Computed values

Within r2SCAN+D4, rhombohedral ScSbS3 in R3m, no. 160 is found to have a volume of 22.8 Å^3/atom.
Within hybrid DFT (HSE06), cubic CaGa2O4 (calcium gallate) in Fd-3m, no. 227 is found to have a volume of 11.7 Å^3/atom. As measured, CaGa2O4 (P21/c) has a volume of 13.29 Å³/atom (diffraction).